At the rigid-ion Morse (force field) level, ZrGeO₄ in I4₁/amd shows a stiffness matrix element C44 of 46.76 GPa, a Poisson's ratio (Voigt–Reuss–Hill average) of 0.358, a polycrystalline longitudinal elastic wave velocity vl of 7.879 km/s, an aggregate shear-wave velocity VS of 3.707 km/s and a θD from elastic constants of 545.4 K.

At the PET-OMat-S (machine-learned potential) level, NiAl₂Ru₂ in P4/m shows a stiffness matrix element C44 of 131.2 GPa, a maximum zone-centre vibrational frequency of the computational cell of 372.2 cm⁻¹, a Poisson's ratio (Voigt–Reuss–Hill average) of 0.284, a polycrystalline longitudinal elastic wave velocity vl of 6.323 km/s, an aggregate shear-wave velocity VS of 3.470 km/s and a θD from elastic constants of 489.1 K.

At the PET-OMat-S (machine-learned potential) level, Co2AgSn4 in R-3m shows a stiffness matrix element C44 of 34.07 GPa, a Poisson's ratio (Voigt–Reuss–Hill average) of 0.322, a polycrystalline longitudinal elastic wave velocity vl of 3.881 km/s, an aggregate shear-wave velocity VS of 1.990 km/s and a θD from elastic constants of 243.7 K.

According to MACE-MPA-0 (machine-learned potential), Ta₂V₃Sn in P6₃/mmc has a stiffness matrix element C44 of 76.99 GPa and a Poisson's ratio (Voigt–Reuss–Hill average) of 0.317.

According to SevenNet-l3i5 (machine-learned potential), GdCuO₂ in R3̄m has a stiffness matrix element C44 of 12.59 GPa and a Poisson's ratio (Voigt–Reuss–Hill average) of 0.378.

According to MACE-MPA-0 (machine-learned potential), MgSc₂Mn in P4/mmm has a stiffness matrix element C44 of 41.87 GPa, a Poisson's ratio (Voigt–Reuss–Hill average) of 0.225, a polycrystalline longitudinal elastic wave velocity vl of 4.553 km/s, an aggregate shear-wave velocity VS of 2.713 km/s and a θD from elastic constants of 327.5 K.

At the MACE-MPA-0 (machine-learned potential) level, MnFe2CoPt2 in P4mm shows a stiffness matrix element C44 of 113.1 GPa, a Poisson's ratio (Voigt–Reuss–Hill average) of 0.269, a polycrystalline longitudinal elastic wave velocity vl of 4.526 km/s, an aggregate shear-wave velocity VS of 2.543 km/s and a θD from elastic constants of 357.0 K.

According to r²SCAN+rVV10, BN in P6̄m2 has a stiffness matrix element C44 of 7.20 GPa and a Poisson's ratio (Voigt–Reuss–Hill average) of 0.219. In experiments on BN (cubic, F-43m), the Poisson's ratio is 0.15.

At the PET-OMat-S (machine-learned potential) level, Ti₂VC₃ in I4/mmm shows a stiffness matrix element C44 of 166.8 GPa and a Poisson's ratio (Voigt–Reuss–Hill average) of 0.215.

According to PET-OMat-S (machine-learned potential), ScZrSnC in P63mc has a stiffness matrix element C44 of 64.83 GPa, a Poisson's ratio (Voigt–Reuss–Hill average) of 0.234, a polycrystalline longitudinal elastic wave velocity vl of 5.647 km/s, an aggregate shear-wave velocity VS of 3.329 km/s and a θD from elastic constants of 417.6 K.

At the PET-MAD-S 1.6 (machine-learned potential) level, Mo₂Al in P3̄m1 shows a stiffness matrix element C44 of 121.8 GPa, a Poisson's ratio (Voigt–Reuss–Hill average) of 0.266, a polycrystalline longitudinal elastic wave velocity vl of 6.913 km/s, an aggregate shear-wave velocity VS of 3.902 km/s and a θD from elastic constants of 520.1 K.

At the PET-OMat-S (machine-learned potential) level, Fe₂CoB₂ in P4/mbm shows a stiffness matrix element C44 of 187.3 GPa, a Poisson's ratio (Voigt–Reuss–Hill average) of 0.282, a polycrystalline longitudinal elastic wave velocity vl of 7.224 km/s, an aggregate shear-wave velocity VS of 3.983 km/s and a θD from elastic constants of 648.3 K.

At the DFT (r2SCAN) level, Cu₄PdO₈ in F4̄3m shows a stiffness matrix element C44 of 43.98 GPa, a maximum zone-centre vibrational frequency of the computational cell of 622.0 cm⁻¹, a maximum site-projected spin moment of 1.315 μB, a formation energy referenced to the F4̄3m phases of Cu₅O₈ and Pd₅O₈ of 68.84 meV atom⁻¹, a Poisson's ratio (Voigt–Reuss–Hill average) of 0.386 and a polycrystalline longitudinal elastic wave velocity vl of 5.510 km/s.

According to PET-OMAD-S (machine-learned potential), CuZn₂Al in I4/mmm has a stiffness matrix element C44 of 13.49 GPa, a Poisson's ratio (Voigt–Reuss–Hill average) of 0.419, a polycrystalline longitudinal elastic wave velocity vl of 4.534 km/s, an aggregate shear-wave velocity VS of 1.697 km/s and a θD from elastic constants of 240.8 K.

According to PET-OMat-S (machine-learned potential), Co₄Pd₈Ni₃Pt in R3m has a stiffness matrix element C44 of 61.11 GPa, a maximum zone-centre vibrational frequency of the computational cell of 269.9 cm⁻¹, a Poisson's ratio (Voigt–Reuss–Hill average) of 0.326, a polycrystalline longitudinal elastic wave velocity vl of 4.888 km/s, an aggregate shear-wave velocity VS of 2.484 km/s and a θD from elastic constants of 347.5 K.

According to MACE-MPA-0 (machine-learned potential), BaMgPdAl in R3m has a stiffness matrix element C44 of 14.95 GPa, a Poisson's ratio (Voigt–Reuss–Hill average) of 0.275, a polycrystalline longitudinal elastic wave velocity vl of 3.479 km/s, an aggregate shear-wave velocity VS of 1.937 km/s and a θD from elastic constants of 211.1 K.

According to MACE-MPA-0 (machine-learned potential), CaAu₂AgAl₂ in P3̄m1 has a stiffness matrix element C44 of 26.89 GPa, a Poisson's ratio (Voigt–Reuss–Hill average) of 0.295, a polycrystalline longitudinal elastic wave velocity vl of 3.580 km/s, an aggregate shear-wave velocity VS of 1.930 km/s and a θD from elastic constants of 236.5 K.

At the SevenNet-l3i5 (machine-learned potential) level, CaAg₂GeSi in I4mm shows a stiffness matrix element C44 of 23.93 GPa, a Poisson's ratio (Voigt–Reuss–Hill average) of 0.353, a polycrystalline longitudinal elastic wave velocity vl of 4.154 km/s, an aggregate shear-wave velocity VS of 1.980 km/s and a θD from elastic constants of 243.6 K.

At the DFT (r2SCAN) level, KNaBeGeCl₆ in R3 shows a stiffness matrix element C44 of 6.38 GPa, a maximum zone-centre vibrational frequency of the computational cell of 715.9 cm⁻¹, a formation energy referenced to the R3 phases of K₂BeGeCl₆ and Na₂BeGeCl₆ of 5.235 meV atom⁻¹, a Poisson's ratio (Voigt–Reuss–Hill average) of 0.355, a polycrystalline longitudinal elastic wave velocity vl of 3.172 km/s and an aggregate shear-wave velocity VS of 1.503 km/s.

At the MACE-MPA-0 (machine-learned potential) level, Nb₄Ir₅Zn in P4/mmm shows a stiffness matrix element C44 of 102.8 GPa, a Poisson's ratio (Voigt–Reuss–Hill average) of 0.324, a polycrystalline longitudinal elastic wave velocity vl of 4.996 km/s, an aggregate shear-wave velocity VS of 2.550 km/s and a θD from elastic constants of 338.9 K.

At the PET-OMat-S (machine-learned potential) level, Sc₄CS₃ in I4/mmm shows a stiffness matrix element C44 of 53.22 GPa, a Poisson's ratio (Voigt–Reuss–Hill average) of 0.226, a polycrystalline longitudinal elastic wave velocity vl of 7.385 km/s, an aggregate shear-wave velocity VS of 4.395 km/s and a θD from elastic constants of 566.4 K.

According to PET-OMAD-S (machine-learned potential), Ag₂HgSiS₄ in I4̄2m has a stiffness matrix element C44 of 23.48 GPa, a Poisson's ratio (Voigt–Reuss–Hill average) of 0.369, a polycrystalline longitudinal elastic wave velocity vl of 4.060 km/s, an aggregate shear-wave velocity VS of 1.852 km/s and a θD from elastic constants of 222.9 K.

According to N12, reidite (ZrSiO₄) has a stiffness matrix element C44 of 95.20 GPa, a Poisson's ratio (Voigt–Reuss–Hill average) of 0.301, a polycrystalline longitudinal elastic wave velocity vl of 8.673 km/s, an aggregate shear-wave velocity VS of 4.626 km/s and a θD from elastic constants of 723.6 K. As measured, ZrSiO4 (zircon, I41/amd) has a Poisson's ratio of 0.25 (298 K) and a Debye temperature of 725 K (from elastic constants set iii). As measured, ZrSiO4 (zircon, metamict) has a longitudinal speed of sound of 8.308 km/s (single crystal, 298 K, metamict (radiation-damaged), Hill average from single-crystal elastic constants, ultrasonic pulse) and a transverse speed of sound of 4.479 km/s (single crystal, 298 K, metamict (radiation-damaged), Hill average from single-crystal elastic constants, ultrasonic pulse).

According to PET-OMat-S (machine-learned potential), MgCu₃Ga₂ in P6₃/mmc has a stiffness matrix element C44 of 15.70 GPa, a Poisson's ratio (Voigt–Reuss–Hill average) of 0.384, a polycrystalline longitudinal elastic wave velocity vl of 4.197 km/s, an aggregate shear-wave velocity VS of 1.821 km/s and a θD from elastic constants of 250.8 K.

At the PET-MAD-S 1.6 (machine-learned potential) level, W3B2 in P4/mbm shows a stiffness matrix element C44 of 183.0 GPa, a Poisson's ratio (Voigt–Reuss–Hill average) of 0.261, a polycrystalline longitudinal elastic wave velocity vl of 5.432 km/s, an aggregate shear-wave velocity VS of 3.091 km/s and a θD from elastic constants of 453.5 K.

At the PET-MAD-S 1.6 (machine-learned potential) level, Ba₂AuCuAs₂ in P6̄m2 shows a stiffness matrix element C44 of 28.77 GPa, a Poisson's ratio (Voigt–Reuss–Hill average) of 0.264, a polycrystalline longitudinal elastic wave velocity vl of 3.636 km/s, an aggregate shear-wave velocity VS of 2.060 km/s and a θD from elastic constants of 229.0 K.

According to DFT (PBEsol), MgIrGe in P6̄2m has a stiffness matrix element C44 of 45.58 GPa, a Poisson's ratio (Voigt–Reuss–Hill average) of 0.336, a polycrystalline longitudinal elastic wave velocity vl of 4.756 km/s, an aggregate shear-wave velocity VS of 2.363 km/s and a θD from elastic constants of 314.7 K.

At the PET-OMAD-S (machine-learned potential) level, Ti₄GaSn in P6̄m2 shows a stiffness matrix element C44 of 54.50 GPa, a Poisson's ratio (Voigt–Reuss–Hill average) of 0.304, a polycrystalline longitudinal elastic wave velocity vl of 5.604 km/s, an aggregate shear-wave velocity VS of 2.975 km/s and a θD from elastic constants of 387.0 K.

According to MACE-MPA-0 (machine-learned potential), BeZn₂STe₂ in P6₃mc has a stiffness matrix element C44 of 16.24 GPa, a Poisson's ratio (Voigt–Reuss–Hill average) of 0.315, a polycrystalline longitudinal elastic wave velocity vl of 3.937 km/s, an aggregate shear-wave velocity VS of 2.047 km/s and a θD from elastic constants of 236.1 K.

According to DFT (PBEsol), Ga₅N₂PAs₂ in R3m has a stiffness matrix element C44 of 44.02 GPa, a Poisson's ratio (Voigt–Reuss–Hill average) of 0.297, a theoretical Vickers hardness (Hv, empirical model) of 6.563 GPa, a polycrystalline longitudinal elastic wave velocity vl of 5.312 km/s, an aggregate shear-wave velocity VS of 2.855 km/s and a θD from elastic constants of 366.5 K.

At the MACE-MPA-0 (machine-learned potential) level, Hf₅Ru₄Zn in P4/mmm shows a stiffness matrix element C44 of 72.41 GPa, a Poisson's ratio (Voigt–Reuss–Hill average) of 0.308, a polycrystalline longitudinal elastic wave velocity vl of 4.551 km/s, an aggregate shear-wave velocity VS of 2.396 km/s and a θD from elastic constants of 308.5 K.

At the hybrid DFT (HSE06) level, Y₂Si₂O₇ in P4₃2₁2 shows a stiffness matrix element C44 of 49.02 GPa, a Poisson's ratio (Voigt–Reuss–Hill average) of 0.300, a polycrystalline longitudinal elastic wave velocity vl of 7.670 km/s, an aggregate shear-wave velocity VS of 4.102 km/s and a θD from elastic constants of 593.5 K. Experimentally, Y2Si2O7 (C2/m) has a Poisson's ratio of 0.32.